DFT results

Within DFT (PBEsol), TiRhCu2Al8 in No. 89 is found to have a cell volume per atom of 15 Å3/atom.
Cs2SnPbBr3Cl3 in No. 47 was studied in HSE06@PBE, where its theoretical band gap equals 1.3 eV.
ZrTaSiN in No. 160 was studied in CHGNet 0.3.0 (machine-learned potential), where its cell volume per atom equals 15 Å3/atom.
Be4ReGa in F-43m (+1% uniaxial strain along [111]) was studied in DFT (PBEsol), where its theoretical band gap equals 0.0 eV.
Within PET-MAD-S 1.6 (machine-learned potential), HfTiN2 in P-6m2 is found to have a bulk modulus of 234 GPa.
Fe9CoPtPd in Pm was studied in DFT (PBEsol), where its near-Fermi-level density of states (DOS, window half-width ≈ 0.4 eV) equals 0.845 states/eV per atom, its spin polarisation of the electronic states near the Fermi level equals -42.66 % and its largest local spin magnetic moment μ_spin equals 2.741 Bohr magnetons.
SnSi3 in No. 156 (-0.8% uniaxial strain along [11-20]) was studied in PET-OMAD-S (machine-learned potential), where its cell volume per atom equals 23 Å3/atom.
Within DFT (PBEsol), rutile tin(IV) oxide in No. 136 (at 5 GPa) is found to have an elastic constant C33 of 431.9 GPa and an elastic constant C44 of 92.77 GPa. Experiment gives SnO2 (P42/mnm) at ambient pressure a C33 of 449.6 GPa (single crystal) and a C44 of 103.1 GPa (single crystal, 300 K).
Within DFT (PBEsol), Sr2HgOsO6 in Fm-3m is found to have an E_form of -1.6 eV/atom.
Within DFT (PBEsol), Fe2CoPt in No. 63 (+4.5% shear strain between [010] and [100]) is found to have a mean NN distance of 2.415 Å, a minimum first-shell distance around Pt of 2.490 Å and a longest center-to-vertex distance in the Pt coordination polyhedron of 2.933 Å.
InGa2AlSb4 in No. 25 (-0.8% biaxial strain in the (001) plane) was studied in DFT (r2SCAN), where its longest center-to-vertex distance in the Ga coordination polyhedron equals 2.669 Å and its strain perpendicular to the (001) plane equals 0.739 %.
Si3Ge5 in No. 215 (-1% biaxial strain in the (001) plane) was studied in DFT (PBE), where its minimum optical phonon frequency ω_min at the Γ point (imaginary modes negative) equals 84.27 cm⁻¹.
Within DFT-LDA, zincblende gallium monophosphide in No. 216 is found to have a cell volume per atom of 20 Å3/atom. When GaP (F-43m) is measured, the volume is 20.24 Å³/atom (diffraction).
Within PET-OMAD-S (machine-learned potential), Hg4SeTe3 in No. 160 is found to have an elastic constant C44 of 9.81 GPa, a Poisson's ratio (Hill) of 0.378, an aggregate compressional wave velocity VP of 2.701 km s⁻¹, a shear sound speed (polycrystalline) of 1.196 km s⁻¹ and a Debye temperature from elastic constants of 125.0 K.
Cu3Au-type MnPt3 was studied in DFT-LDA, where its net magnetization equals 1.0 Bohr magnetons per atom. As measured, it has a saturation moment per atom of 1.01 μB (Cu3Au type, 0 K, ordered state).
ZnSnPAs in No. 24 (-1.5% uniaxial strain along [001]) was studied in DFT (PBEsol), where its longest center-to-vertex distance in the As coordination polyhedron equals 2.596 Å and its strain averaged over the two transverse directions equals 0.518 %.
bcc elemental iron was studied in DFT (r2SCAN), where its net magnetization equals 2.7 Bohr magnetons per atom. Experiment gives it a saturation moment per atom of 2.221 μB.
Within PET-MAD-S 1.6 (machine-learned potential), CdZnO2 in R3m (+1.5% biaxial strain in the (10-10) plane) is found to have a ΔE vs. the undeformed cell of 2.699 meV/atom and an average in-plane stress (σxx + σyy)/2 (tensile > 0) of 2.081 GPa.
Within GW (G₀W₀@PBE), LiHF2 (lithium hydrogen fluoride) in No. 166 is found to have a theoretical band gap of 12.7 eV.
Within PET-OMat-S (machine-learned potential), wurtzite copper monochloride in No. 186 (+3% biaxial strain in the (0001) plane) is found to have a minimum optical phonon frequency ω_min at the Γ point (imaginary modes negative) of 35.21 cm⁻¹.
B2NP in No. 156 (+0.5% uniaxial strain along [1-100]) was studied in B3PW91, where its theoretical band gap equals 1.6 eV.
Within PET-MAD-S 1.6 (machine-learned potential), Al5P3As2 in R3m is found to have a cell volume per atom of 21 Å3/atom.
Sn2GeSi5 in No. 8 was studied in LAK (remark: doubtful: the gap is so narrow that the bands may be inverted), where its hole eff. mass (directional harmonic avg.) equals 0.183 mₑ.
Within DFT (PBEsol), In2AlSb2As in No. 156 is found to have a lattice parameter a of 4.418 Å, a c-axis length of 10.78 Å, a crystallographic density Dx of 5.241 g/cc, a mean NN distance of 2.634 Å, a minimum first-shell distance around Sb of 2.686 Å and a longest center-to-vertex distance in the Sb coordination polyhedron of 2.808 Å.
Within DFT (PBEsol), Al4SbAs3 in No. 215 is found to have a cell volume per atom of 24 Å3/atom.
Heusler NbRu2Al was studied in DFT (r2SCAN), where its E_form equals -0.8 eV/atom.
W2SeTe3 in Pm was studied in rev-vdW-DF2, where its E_form equals -0.2 eV/atom.
Within DFT (PBE), In2S3 in R-3c (+0.8% biaxial strain in the (0001) plane) is found to have a theoretical band gap of 0.2 eV. Experimentally, unstrained In2S3 (beta, tetragonal, I41/amd) has a band gap of 2.0 eV (single crystal, optical absorption).
Within PW91, a freestanding sheet of SiPH6F is found to have a conduction-band effective mass of 0.55 mₑ.
In2Fe3AlO9 in No. 63 was studied in PBE+U, where its net magnetization equals 0.0 Bohr magnetons per atom.
Pb2TiNbO6 in P4/mmm was studied in DFT (PBE), where its crystallographic density Dx equals 8.287 g/cc, its mean NN distance equals 2.178 Å, its lattice parameter a equals 5.685 Å, its c-axis length equals 4.038 Å and its ⟨dNN⟩ (Nb site, 6-fold coordination) equals 2.014 Å.
Within r2SCAN+rVV10, CoNiSi4 in No. 166 (-1.6% biaxial strain in the (0001) plane) is found to have a near-Fermi-level density of states (DOS, window half-width ≈ 0.4 eV) of 0.168 states/eV per atom.